1. Fe$_{15}$Pd$_{44}$C [#83]: DFT (r2SCAN) calculated band-gap energy 0.00 eV
2. MgS [P63/mmc]: r2SCAN+rVV10 volume per atom 17.5 Å³ per atom [lab value: MgS (Fm-3m): volume = 17.61 Å³/atom (diffraction)]
3. CsLaOs4Si4 [P4/mmm]: DFT (PBEsol) net magnetization 0.00 μB per atom
4. La$_6$MoO$_{12}$ [#148]: DFT (r2SCAN) crystal density 6.13 g cm⁻³, energy relative to competing phases 8 meV atom⁻¹, energy of cohesion 6.77 eV per atom
5. LiSr$_4$SbS$_3$ [#194]: r2SCAN+rVV10 formation energy per atom -1.99 eV per atom
6. TiMo3C3 [Pmma]: DFT (r2SCAN) modulus of rigidity 187 GPa, Young modulus 464 GPa
7. LiTa2S6 [P-31m], (11-20) surface: r2SCAN+D4 surface energy 0.22 J m-2
8. BiAsO3 [P-1]: hybrid DFT (HSE06) calculated band-gap energy 3.51 eV
9. NaThIr$_3$Si$_3$ [#129], (001) surface: r2SCAN+rVV10 E$_{vac}$ − E$_F$ 2.13 eV
10. Hf$_2$Zr$_2$Pb$_2$C$_3$ [#164]: DFT (r2SCAN) net magnetization 0.00 μB per atom
11. In2(TeO3)3 [P63/m]: r2SCAN, harmonic lowest Γ-point optical phonon frequency (r2SCAN, negative if imaginary) 64 1/cm, highest optical phonon frequency at the Gamma point calculated with r2SCAN without LO/TO splitting 860 1/cm, minimum r2SCAN phonon frequency at cell-doubling zone-boundary points (negative if imaginary) 27 1/cm, phonon ω$_{min}$ (r2SCAN, negative if imaginary, else 0) 0 1/cm, max. phonon freq. (r2SCAN) 862 1/cm, first moment of the normalized r2SCAN phonon density of states 335 1/cm
12. Rb$_3$BAs$_2$ [#71], (011) surface, slab: large: the study of adsorption in HSE06+D4 (starting from r2SCAN+rVV10's structures) HSE06+D4 adsorption energy of hydrogen 1.07 eV
13. CaRh$_3$Zn$_2$ [#191], neutral Ca vacancy: DFT (PBEsol) ΔM$_{tot}$ per vacancy 0.00 μ_B
14. InWO$_3$ [#221]: DFT (r2SCAN) formation energy per atom -1.67 eV per atom
15. Pr$_7$O$_8$Te$_2$ [#115]: r2SCAN+D4 modulus of rigidity 35 GPa, Young modulus 91 GPa
16. NaLiTlMgSbSe$_4$ [#160]: r2SCAN+rVV10 B$_0$ 39 GPa
17. La4Mg3W3O18 [P-1]: hybrid DFT (HSE06) net magnetization 0.00 μB per atom
18. Ta3CrC4 [R-3m]: DFT (r2SCAN) formation energy per atom -0.49 eV per atom
19. Zr2CN [Fd-3m]: DFT (r2SCAN) formation energy per atom -1.53 eV per atom
20. NbMoO$_4$ [#4]: DFT (r2SCAN) net magnetization 0.00 μB per atom
21. K$_2$MgTe$_2$ [#72]: DFT (r2SCAN) volume per atom 37.9 Å³ per atom
22. ordered Mg$_{0.25}$Zn$_{0.75}$O [#215]: DFT (r2SCAN) volume per atom 11.8 Å³ per atom
23. CaAlSi$_2$ [#164]: r2SCANh formation energy per atom -0.35 eV per atom
24. MnFe4NiAl4 [R3m]: DFT (r2SCAN) site magnetic moment (max.) 3.22 μ_B, saturation magnetization 0.00 T, unsigned degree of spin polarisation at E$_F$ 0.00 %, ferromagnetic stabilization energy relative to the lowest competing magnetic order -31.3 meV per magnetic atom